{"formula": "zircon-type hafnium(IV) silicate", "case": "+2% biaxial strain in the (110) plane", "expt.": "unstrained HfSiO4 (I41/amd): highest zone-centre phonon 1022 cm⁻¹ (powder, Raman spectroscopy)", "xc": "PBEsol", "remark": "without LO-TO splitting", "highest-frequency Γ mode without LO–TO splitting [1/cm]": 977}
{"formula": "NbRuSi", "sg": "P4/nmm, no. 129", "case": "on the lattice of NbCoSi", "xc": "PBEsol", "basal-plane ρe-ph at 300 K [μΩ cm]": 17.80, "c-axis electron-phonon resistivity at 300 K [μΩ cm]": 62.22, "dimensionless electron–phonon coupling λel-ph": 0.481, "mean free path le of conduction electrons at 300 K [nm]": 4.766}
{"formula": "Ni5Ge", "sg": "Cmmm, no. 65", "xc": "SevenNet-l3i5 (machine-learned potential)", "lowest Γ-point phonon frequency excluding acoustic modes (imaginary reported as negative) [1/cm]": 140.0}
{"formula": "CdSe", "sg": "P42/mnm", "case": "+1.2% shear strain between [110] and [001]", "xc": "HSE06", "mean nearest-neighbour distance [Å]": 2.634, "shortest center-to-vertex distance in the Se coordination polyhedron [Å]": 2.633, "maximum first-shell bond length around selenium [Å]": 2.695}
{"formula": "HfV2In4", "sg": "I4/mmm", "xc": "HSE06", "DOS near EF (about ±0.4 eV) [states/eV per atom]": 0.417}
{"formula": "MgCdCu4O6", "sg": "Pmm2, no. 25", "xc": "r2SCAN", "volumetric mass density [g/cc]": 6.256, "lattice parameter a [Å]": 3.996, "lattice constant b [Å]": 9.767, "unit-cell edge length c [Å]": 3.311, "mean Mg–neighbor distance (6 nearest neighbors) [Å]": 2.135, "mean Cd–neighbor distance (6 nearest neighbors) [Å]": 2.347}
{"formula": "TaVW4Mo2", "sg": "P-4m2, no. 115", "xc": "PET-MAD-S 1.6 (machine-learned potential)", "formation energy [eV/atom]": -0.1}
{"formula": "NaSbTe2", "sg": "R3m, no. 160", "xc": "PBEsol", "ΘD (elastic) [K]": 171.7}
{"formula": "Ca2Ir3As", "sg": "R-3m, no. 166", "xc": "HSE06", "bulk modulus B0 [GPa]": 157}
{"formula": "Re4CoNiSn6", "sg": "Immm, no. 71", "xc": "PBEsol", "formation energy [eV/atom]": 0.2}
{"formula": "In4GaAl3Sb8", "sg": "I-4m2, no. 119", "xc": "r²SCAN+D4", "average electron effective mass [m0]": 0.05}
{"formula": "Cs2SiCl5I", "sg": "I4mm, no. 107", "xc": "PET-MAD-S 1.6+D3(BJ) (machine-learned potential)", "formation energy [eV/atom]": -1.8}